DFT results

compound; space group; system; theory; remark; result; experiment
ordered AlP0.5As0.5; P-4m2; -; PBE; -; "lowest optical-branch frequency at the BZ center (negative for an imaginary mode) 87.38 cm^-1; direction-averaged optical dielectric constant 8.830"; -
boron nitride; Fmm2; under 2 GPa; GFN1-xTB (tight binding); -; volume per atom 8 Å3/atom; BN (F-43m) at ambient pressure: volume = 5.91 Å³/atom (diffraction)
VSi; Amm2; uniaxial strain ε = +0.5% along [001]; MACE-MPA-0 (machine-learned potential); doubtful: it relaxed to a cell whose proportions differ from the given one's by over 8%; "E_strain 0.076 meV/atom; longitudinal stress in uniaxial tension (+) or compression (−) 0.375 GPa"; -
ZrMoN2; P-6; -; PBEsol; -; electronic DOS in a window of about ±0.4 eV centered on the Fermi energy 0.195 states/eV per atom; -
Ge5C; P-62m; biaxially strained by -1% in the (0001) plane; PBE; -; lattice strain perpendicular to the (0001) planes 0.168 %; -
MoCo3; P-6m2; same cell size and shape as MoRu3; PBE; -; "electronic DOS in a window of about ±0.2 eV centered on the Fermi energy 1.295 states/eV per atom; Fermi-surface average of v_F 2.659 10⁵ m/s; spin polarization near the Fermi level -49.82 %; largest atomic spin magnetic moment 1.922 μB"; -
LaSi2NbO8; I-4m2; -; PBE; -; "mass per unit volume 4.748 g/cm³; mean nearest-neighbour distance 1.756 Å; unit-cell edge length a 6.946 Å; cell parameter along the c axis 6.031 Å; La-site bond length averaged over the 8 nearest neighbours 2.407 Å"; -
GeTiO3; Amm2; -; HSEsol; -; calculated band gap 3.1 eV; -
Sc2GeHfO7; Cm; -; LDA; -; volume per atom 13 Å3/atom; -
CaZn2Cu3; Cmmm; uniaxial strain ε = +1.5% along [100]; r2SCAN; doubtful: the k-mesh, or the interpolation on it, may be too coarse; electronic DOS in a window of about ±0.2 eV centered on the Fermi energy 0.428 states/eV per atom; -
Zr5CN4; R-3m; under 6 GPa; r2SCAN; -; electronic DOS in a window of about ±0.2 eV centered on the Fermi energy 0.306 states/eV per atom; -
Ti3Nb2C2N3; Imm2; biaxially strained by -0.75% in the (001) plane; r2SCAN; -; "maximum distance from C to its first-shell neighbors 2.181 Å; lattice strain perpendicular to the (001) planes 0.542 %"; -
Ti6CN5; C2/m; +3% (001) biaxial strain, out-of-plane dimension fixed; PBEsol; -; electronic DOS in a window of about ±0.4 eV centered on the Fermi energy 0.418 states/eV per atom; -
GdYO3; P3m1; -; PBE; -; volume per atom 14 Å3/atom; -
ordered Sn0.75Ge0.25O2; I-42m; -; PBE; -; calculated smallest valence-to-conduction band gap at the same k-point 1.101 eV; -
TaAlN; P4/nmm; -; PBE; -; volume per atom 13 Å3/atom; -
AuPdAl4; Cccm; -; PET-OMat-S (machine-learned potential); -; incompressibility 109 GPa; -
TiHf2TaO8; P2; -; PBE; -; net magnetic moment μ 0.1 μ_B/atom; -
Co4Pd8PbSb3; Pmm2; -; PBE; -; "unit-cell edge length a 5.741 Å; unit-cell parameter b 9.104 Å; cell parameter along the c axis 4.876 Å"; -
In6SbAs5; P3m1; uniaxial strain ε = -2% along [0001]; PBE; -; calculated band gap 0.0 eV; -
TaMo3; R-3m; -; PBEsol; -; "resistivity–mean free path product in the basal plane 9.125 10⁻¹⁶ Ω m²; ρλ product along [001] 7.630 10⁻¹⁶ Ω m²"; -
TiGeO4; F-43m; -; PBEsol; -; E_form -2.4 eV atom⁻¹; -
Hf4Zr3Mn; Pmm2; +3.38% shear deformation between [001] and [010]; PBE; -; "mean nearest-neighbour distance 2.997 Å; shortest Hf–X distance (X in the first shell) 2.911 Å; maximum distance from Hf to its first-shell neighbors 3.253 Å"; -
L10 FePd; P4/mmm; -; r2SCAN; -; volume per atom 14 Å3/atom; -
Ta5N6; P6_3/mcm; uniaxial strain ε = +1.6% along [11-20]; PBE; doubtful; electronic DOS in a window of about ±0.4 eV centered on the Fermi energy 0.282 states/eV per atom; -
Fe3Si; Fm-3m; -; PBE; -; "electronic DOS in a window of about ±0.2 eV centered on the Fermi energy 0.748 states/eV per atom; Fermi-surface average of v_F 2.599 10⁵ m/s; spin polarization near the Fermi level -12.16 %; largest atomic spin magnetic moment 2.509 μB"; ordered moment = 2.3 μB (DO3, for Fe, B site, neutron diffraction)
TiIrO4; Cmmm; uniaxial strain ε = +2% along [001]; TPSS; -; electronic DOS in a window of about ±0.2 eV centered on the Fermi energy 0.375 states/eV per atom; -
ZrNb2MoN4; P3m1; same cell size and shape as ZrW2MoN4; r2SCAN; -; electronic DOS in a window of about ±0.2 eV centered on the Fermi energy 0.273 states/eV per atom; -
BiNb2SbS4; P-3m1; -; SCAN; -; electronic DOS in a window of about ±0.2 eV centered on the Fermi energy 0.216 states/eV per atom; -
beta-niobium subnitride; P-31m; biaxially strained by -1.2% in the (0001) plane; LDA; -; "unit-cell edge length a 5.173 Å; cell parameter along the c axis 4.977 Å; mass per unit volume 8.629 g/cm³; mean nearest-neighbour distance 2.126 Å; shortest N–X distance (X in the first shell) 2.125 Å; maximum distance from N to its first-shell neighbors 2.130 Å"; "unstrained Nb2N (P-31m): a = 5.267, c = 4.987 Å; unstrained Nb2N (hexagonal close-packed, P63/mmc): density = 8.31 g/cm³"
PdNi3Ge2Si2; Pm; biaxially strained by -1.5% in the (001) plane; PBEsol; -; "unit-cell edge length a 5.273 Å; unit-cell parameter b 3.351 Å; cell parameter along the c axis 5.890 Å; mass per unit volume 7.722 g/cm³; mean nearest-neighbour distance 2.321 Å; shortest Si–X distance (X in the first shell) 2.226 Å"; -
ordered Mg0.25Zn0.75O; Pmm2; uniaxial strain ε = +0.8% along [100]; PET-OMat-S+D3(BJ) (machine-learned potential); -; volume per atom 12 Å3/atom; -